MACE-MPA-0 (machine-learned potential) run on L12 In3U (remark: not the ground state) finished: volume per atom = 25.1 Å3/atom; vs experimental value: volume = 24.35 Å³/atom (diffraction)
r2SCAN+rVV10 run on ordered Y3Sc0.5In0.5N4 (space group P2/m, monoclinic) finished: volume per atom = 13.9 Å3/atom
PBEsol run on W5Al2C3 (space group R-3m) finished: volume per atom = 12.6 Å3/atom
r2SCAN run on Sc2Se2Te (space group Immm), +1% biaxial strain in the (001) plane finished: volume per atom = 27.4 Å3/atom
BEEF-vdW run on Ru3Cr (space group Pm-3m, cubic) finished: volume per atom = 13.5 Å3/atom
PBEsol run on Mn2Co3Pt4Ni3 (space group P2/m), +4.5% biaxial strain in the (001) plane finished: volume per atom = 12.7 Å3/atom
PET-OMat-S+D3(BJ) (machine-learned potential) run on Al2TeSe (space group P3m1) finished: volume per atom = 27.3 Å3/atom
r2SCAN run on ZrHf4C4 (space group I4/m, tetragonal) finished: volume per atom = 14.0 Å3/atom
LDA run on NaP3O4Br2 (space group Amm2, orthorhombic) (remark: doubtful: it relaxed to a cell whose proportions differ from the given one's by over 8%) finished: volume per atom = 13.8 Å3/atom
MACE-MPA-0+D3(BJ) (machine-learned potential) run on AgLuBaS3 (space group Cmcm, orthorhombic), -1% biaxial strain parallel to (001) finished: volume per atom = 22.5 Å3/atom
r2SCAN run on Ba4NiAgO8 (space group Cmmm) finished: volume per atom = 15.4 Å3/atom
rev-vdW-DF2 run on WMoSSe3 (space group P21/m) finished: volume per atom = 20.0 Å3/atom
r2SCAN run on double perovskite MoNiBa2O6 (space group Fm-3m, cubic) finished: volume per atom = 13.1 Å3/atom; vs experimental value: volume = 13.03 Å³/atom (diffraction)
PET-MAD-S 1.6 (machine-learned potential) run on PbAg2SiO4 (space group I-4, tetragonal), under 16 GPa finished: volume per atom = 12.6 Å3/atom
r2SCAN run on V2Ni4Ge5 (space group Ibam, orthorhombic), +1% [100] uniaxial strain finished: volume per atom = 13.7 Å3/atom
r2SCAN+D3(BJ) run on C6H14N4O6 (space group P2_1/c, monoclinic), +1.5% biaxial strain parallel to (100) finished: volume per atom = 8.5 Å3/atom; vs experimental value: unstrained C6H14N4O6 (P21/c): volume = 9.46 Å³/atom (300 K, diffraction)
HISS run on AlGa2Ni4Y (space group R-3m, rhombohedral) finished: volume per atom = 14.1 Å3/atom
r2SCAN run on Ag5Au2 (space group C2/m) finished: volume per atom = 17.4 Å3/atom
SCAN+rVV10 run on MoInN2 (space group R-3m, rhombohedral) finished: volume per atom = 13.0 Å3/atom
r2SCAN run on ordered Ta0.5Nb1.5AsBi (space group Cm, monoclinic) finished: volume per atom = 20.2 Å3/atom
PET-OMat-S (machine-learned potential) run on Al4In2N3As3 (space group P3m1, trigonal) finished: volume per atom = 18.2 Å3/atom
r2SCAN+D3(BJ) run on ordered Mo0.5W0.5S1.75Te0.25 (space group P3m1, trigonal) finished: volume per atom = 18.7 Å3/atom
LDA run on Cr2AsTe6 (space group P-31m) finished: volume per atom = 24.3 Å3/atom
r2SCAN run on ordered SnHgS1.5Te0.5 (space group R3m, rhombohedral) finished: volume per atom = 32.5 Å3/atom